First-principles data

We ran SCAN on ZnK6Se4 (P63mc) and found that its calculated band gap Eg is 2.05 eV.
When CuPb2TeO6 (I4/m) is calculated with HSE06, the calculated band gap Eg is 2.44 eV.
We ran r²SCAN on α-BeCl2 (+3.6% biaxial strain in the (001) plane, other dimensions held) and found that its calculated band gap Eg is 7.13 eV.
We ran PBE on ZrHfN2 (P-6m2) (+3.6% uniaxial strain along [0001]) and found that its calculated band gap Eg is 0.00 eV.
We ran r²SCAN on BiTl (Pm-3m) (at 1.5 GPa) and found that its calculated band gap Eg is 0.00 eV.
We ran PBE+D3(BJ) on Ag5In3O4 (C2/m) and found that its calculated band gap Eg is 0.00 eV.
When WHf3O8 (Pmmm) (+2% biaxial strain in the (001) plane) is calculated with PBEsol, the calculated band gap Eg is 0.00 eV.
We ran GFN1-xTB (tight binding) on 6H-SiC (P63mc) and found that its calculated band gap Eg is 2.27 eV. Experiment gives it a band gap of 3.0 eV (6H, 300 K).
When PbGeTi2O6 (P4/mmm) is calculated with TPSS, the calculated band gap Eg is 1.85 eV.
We ran HSE03 on TiPbAg2O4 (P-3m1) (at 4 GPa) and found that its calculated band gap Eg is 0.00 eV.
We ran HSE06@PBE on a two-dimensional structure of WSe2 and found that its calculated band gap Eg is 2.22 eV.
When MoWO4 (P-6m2) (-1% biaxial strain in the (0001) plane) is calculated with GW (G0W0 from PBE), the calculated band gap Eg is 1.32 eV.
We ran vdW-DF on CoIrRhTa (Pmmm) and found that its calculated band gap Eg is 0.00 eV.
We ran HSE06 on SeBr4 (P212121) and found that its calculated band gap Eg is 2.22 eV.
When NbLiO3 (R3m) is calculated with B3LYP, the calculated band gap Eg is 4.52 eV. In the lab, NbLiO3 (R3c) shows a band gap of 4.0 eV (approximate value).
When SnPbSi2Ge4 (Fmm2) (-1.5% biaxial strain in the (001) plane) is calculated with PBEsol, the calculated band gap Eg is 0.00 eV.
We ran PBEsol on Sr2TiRuO6 (P4/mbm) and found that its calculated band gap Eg is 0.00 eV.
We ran PBEsol on GeSiO4 (I-4) (on the lattice of SnSiO4) and found that its calculated band gap Eg is 4.31 eV.
We ran WC on cubic perovskite MgKF3 and found that its calculated band gap Eg is 6.88 eV.
We ran r²SCAN on Au2MgC2 (P-3m1) and found that its calculated band gap Eg is 0.00 eV.
We ran PBE0 on TiZrO4 (P-4m2) (at 8 GPa) and found that its calculated band gap Eg is 4.63 eV. Experiment gives TiZrO4 (alloy, Pbcn) at ambient pressure a band gap of 3.65 eV (diffuse reflectance at room temperature).
When AlBN2 (Cm) (+0.8% biaxial strain in the (100) plane) is calculated with r²SCAN, the calculated band gap Eg is 3.45 eV.
When Cd4YSbO4 (P4/mmm) is calculated with PBEsol, the calculated band gap Eg is 0.00 eV.
We ran PBEsol on MoCaPb2O6 (Fm-3m) and found that its calculated band gap Eg is 1.73 eV.
When AlB2N2P (Cm) is calculated with PBEsol, the calculated band gap Eg is 0.88 eV.
When orthorhombic perovskite GaYO3 is calculated with HSE03, the calculated band gap Eg is 5.49 eV.
We ran revPBE on rutile SnO2 (P42/mnm) and found that its calculated band gap Eg is 0.58 eV. Experiment gives it a band gap of 3.5 eV (rutile).
We ran HSE06@PBE on GeO2 (Pa-3) and found that its calculated band gap Eg is 2.14 eV. Measurements on GeO2 (rutile, P42/mnm) find a band gap of 4.6 eV (single crystal, spectroscopic ellipsometry).
When WO2Br2 (Pmma) is calculated with PBE0@PBE, the calculated band gap Eg is 2.48 eV.
When BiAgCs2Cl6 (P4/mmm) (at 6 GPa) is calculated with r²SCAN, the calculated band gap Eg is 0.00 eV. As measured, BiAgCs2Cl6 (elpasolite (double perovskite), Fm-3m) at ambient pressure has a band gap of 2.77 eV (powder, indirect).
We ran PBE on WCaBa2S6 (I4/m) (+3% biaxial strain in the (100) plane) (remark: doubtful: the gap is so narrow that the bands may be crossed or inverted) and found that its calculated band gap Eg is 0.12 eV.
When HfGeO4 (I-4m2) is calculated with LDA, the calculated band gap Eg is 3.23 eV.